MnP-type RhSi / rev-vdW-DF2 / ΔE_f -0.78 eV per atom; vs experimental value: RhSi (P213): formation enthalpy = -122.17 kJ/mol
Ta(NH3)Cl4(ads) → Ta(NH2)Cl4(ads) + H(ads) on ε-TaN(10-11) (N termination) / rev-vdW-DF2 (remark: this method missed its lab check) / activation energy from the adsorbed reactant 1.13 eV
zircon (ZrSiO4), P_Zr center / G0W0@r²SCAN + r²SCAN relaxation energies (remark: a charge may not be stable; an unsure finite-size correction; the carriers may be the host's own; the host's gap may be too narrow; not converged with the cell's size; not checked against measurements) / trap level E_t − E_v (2−/3−) 6.54 eV
gaseous SiH2Me2, name: dimethylsilane / binary-encounter-Bethe (BEB) theory on Hartree-Fock orbitals with an ωB97M-V threshold (remark: not checked against measurements) / maximum total electron-impact ionization cross section 9.81 Å² / electron energy at the ionization cross section maximum 69 eV
SiO2(101) (α-cristobalite, single SiOH: 4.9 nm⁻²), O atom (in C9H21HfO3; bonded to C and Hf; accepting an H bond from O; one of 3 alike) of the adsorbed product of the step O-H* + Hf(OiPr)4 → O-Hf(OiPr)3* + iPrOH, areal coverage of 0.61 per square nanometer / PBEsol ΔSCF on r²SCAN+rVV10 geometries (remark: its lab check passed, but had no case like this; the product may have lower forms) / O 1s binding energy (referenced to the vacuum level of the adsorbate-free surface, calibrated to one measured line) 536.77 eV / O 1s BE shift from the substrate signal -1.17 eV
non-crystalline HfO2 with 6.7 surface OH groups per square nanometer, (dimethylamino)trimethylsilane adsorbed, supercell area of 1.19 nm² / HSE06-D3(BJ)//r²SCAN+rVV10 (remark: not checked against measurements; one patch of a glass that a learned potential made) / non-dissociative adsorption energy (negative if bound) -1.27 eV
adsorbed SiHCl3 on the silicon-terminated (210) surface of HfSi (indexed with b < c < a) / detailed balance with unit sticking on r²SCAN+rVV10//rev-vdW-DF2 (remark: the same calculation in rev-vdW-DF2 missed its lab check on binding energies; some starts fell apart, so it may be short-lived) / log10 k_des(200 °C) in s⁻¹ -1.2 / log10 k_des(300 °C) in s⁻¹ 1.8 / log10 k_des(400 °C) in s⁻¹ 4.0
elementary step Mo(NH3)Br3* → Mo(HBr)(NH2)Br2* on β-Mo2N(001) with Mo/N termination / harmonic transition-state theory on RPBE//rev-vdW-DF2 (remark: the barrier may be far too high, as the path may not begin at the reactant's lowest pose; only an estimate, as no saddle converged) / log₁₀ of the forward rate constant k_f (s⁻¹) at 200 °C -2.1 / log₁₀ of the forward rate constant k_f (s⁻¹) at 300 °C 0.7 / log₁₀ of the forward rate constant k_f (s⁻¹) at 400 °C 2.8 / log10 k_r (s⁻¹) for the reverse reaction at 300 °C 11.3
amorphous InGaZnO4 of low density (5.53 g/cm³), In atom (bonded to 5 O at 2.06 to 2.22 Å), defect-free, quenched sample 4 / r²SCAN with semicore states (remark: such values missed their lab check, which had only other elements; a learned potential made the glass) / ¹¹⁵In quadrupolar coupling constant C_Q -265 MHz
ScCu4In (No. 216), r2SCAN-optimized geometry / PBEsol + Boltzmann transport with a constant mean free path (remark: the same calculation in r2SCAN missed its lab check; the mean Hall coefficient's sign depends on the scattering that is assumed) / ordinary R_H at 295 K (low-field limit, negative if electron-like) 15.1 ×10⁻¹⁰ m³/C
rutile TiO2, (111) film strained 25% of the way to the lattice of RhO2, space group Imma, the ideal rutile cell's axes a ≤ b, single domain at 0 K and fixed strain / PBEsol (remark: the same calculation in r2SCAN+rVV10 missed its lab check; its symmetry isn't settled; undoped rutile TiO2 comes out much too soft) / ⟨ε_s⟩ 371 / total (electronic + ionic) out-of-plane dielectric constant 465 / static k-value in the a direction 227 / b-axis static k value 227 / static dielectric constant along c 660
dication [LaF(H2O)8]²⁺ in water, capped square antiprismatic, singlet / ωB97M-V/SMD//B3LYP-D4 with no outer waters / highest occupied MO energy -11.716 eV / LUMO level (possibly a diffuse orbital) 0.264 eV / ΔG_solv (implicit solvent) -949.2 kJ mol⁻¹ / total dipole moment (COM origin) 6.97 D
CH2NH on the Al-terminated (001) surface of θ-phase CuAl2 / detailed balance with unit sticking on optB88-vdW//rev-vdW-DF2 (remark: the same calculation in rev-vdW-DF2 missed its lab check on binding energies) / log10 k_des(200 °C) in s⁻¹ -8.9 / log10 k_des(300 °C) in s⁻¹ -4.2 / log10 k_des(400 °C) in s⁻¹ -1.0
BaAu (No. 62), lattice constants b < c < a / r²SCAN / lattice parameter a 8.373 Å / b 4.992 Å / lattice parameter c 6.412 Å; vs experimental value: a = 8.331, b = 4.931, c = 6.393 Å (diffraction, on the paper's own axes)
HfZrO4 (No. 7), (Vac_O + Vac_O) complex, polar orthorhombic phase, alternating Hf and Zr (001) planes, charge state +2, at the O site coordinated by 2 Hf (2.04–2.13 Å) and 1 Zr (2.17 Å) and the O site coordinated by 2 Hf (2.12–2.24 Å) and 2 Zr (2.15–2.26 Å) / r²SCAN (remark: such values missed their lab check) / initial-state O 1s BE shift vs. pristine bulk (one atom, 1.7 Å from defect center) 0.84 eV / initial-state O 1s BE shift vs. pristine bulk (one atom, 1.8 Å from defect center) 0.56 eV / initial-state O 1s BE shift vs. pristine bulk (one atom, 2.7 Å from defect center) 0.30 eV / initial-state O 1s BE shift vs. pristine bulk (one atom, 2.9 Å from defect center) 0.63 eV / initial-state O 1s BE shift vs. pristine bulk (one atom, 3.1 Å from defect center) 0.67 eV / initial-state O 1s BE shift vs. pristine bulk (one atom, 3.4 Å from defect center) 0.34 eV
displacement of one H2O from [Cu(H2O)6]²⁺(aq) by SO4²⁻(aq) to form [Cu(SO4)(H2O)5](aq), ligand, in any protonation state: sulfate / ωB97M-V/C-PCM//B3LYP-D4 with no outer waters (remark: the same calculation in ωB97M-V/SMD missed its lab check) / binding constant expressed as log10 K at 25 °C 18.3
transition state of the gas-phase ligand metathesis of WOF4 with Zn(C2H5)2 yielding WO(C2H5)F3 and Zn(C2H5)F, on the S = 0 spin surface / ωB97X-V / distance between the W and F atoms of the bond being broken 2.03 Å / MBO(W–F) for the breaking bond 0.55 / distance between the Zn and C atoms of the bond being broken 2.39 Å / MBO(Zn–C) for the breaking bond 0.27 / W···C separation in the nascent bond 2.34 Å / Mayer bond order (MBO) of the W–C bond being formed 0.69
aqueous equilibrium [Au(H2O)2]⁺ + SO3²⁻ ⇌ [Au(SO3)(H2O)]⁻ + H2O, ligand, in any protonation state: sulfite / DLPNO-CCSD(T)/CBS//B3LYP-D4 plus ωB97M-V/SMD solvation with no outer waters (remark: the same calculation in ωB97M-V/SMD missed its lab check; the method's mean absolute error on like measurements is 9.5 log units) / binding constant expressed as log10 K at 25 °C 33.7
atomic Cl adsorbed on GaN(10-10), with one F on each top Ga and one H on each top N, surface concentration 1.01E14 cm-2 / r²SCAN+rVV10 / distortion energy of the surface on adsorption 0.03 eV / interaction energy of the deformed adsorbate and surface -0.44 eV / nonlocal dispersion contribution to the adsorption energy -0.12 eV / ΔE_ZPE on adsorption 0.01 eV / ω_max of the adsorbate (harmonic) 103 cm-1
ZB InAs, Ir_In center, atoms exchanged with reservoirs of the pure elements / rev-vdW-DF2 with HSE06 band edges (remark: not checked against measurements) / formation energy with the Fermi level at midgap 1.62 eV / defect charge state q (E_F at midgap) 1 e
AlN(10-10) with 1 ML NH2 atop surface Al and 1 ML H atop surface N (one per site), band of the bend of NH bonded to Al and Hf (the higher in wavenumber of 2 such; one mode per cell) at the reacting site after the step N-H* + Hf(NEtMe)4 → N-Hf(NEtMe)3* + HNEtMe, simulation cell of 0.9 nm² / PBEsol (remark: the product may have lower forms) / harmonic frequency ω 921 cm-1
Σ = 17 symmetrical [001] tilt boundary on the (410) plane in f.c.c. gold / RPBE (remark: not checked against measurements) / work of separation, W_sep 1.00 J/m2
monoclinic ZrO2, (Vac_O + N_O) complex, charge 0, spin 1/2, on the O site with 4 Zr at a mean 2.21 Å and the O site with 3 Zr at a mean 2.09 Å, about C1 symmetry, nucleus: Zr with 5 O at 2.06 to 2.29 Å and 1 N at 2.09 Å, 3.48 Å from the atom with the most spin / PBEsol on HSE06 geometries (remark: not checked against measurements; the sign means little, as η is near 1) / ⁹¹Zr quadrupole coupling constant C_Q 43.1 MHz
tetragonal (P42/nmc) Hf0.5Zr0.5O2 with Ga on 6.25% of the cation sites and compensating vacancies on 1.56% of the O sites, clamped to the polar phase's (001) plane at -2% biaxial strain, in its own lowest orientation, one quasi-random Hf15Zr15Ga2O63 cell / r²SCAN (remark: not checked against measurements; the tetragonal cell is distorted, and is tetragonal only on average) / smallest of the three pseudocubic lattice parameters 4.937 Å / median of the three pseudocubic lattice parameters 5.158 Å / long-axis lattice parameter of the pseudocubic cell 5.241 Å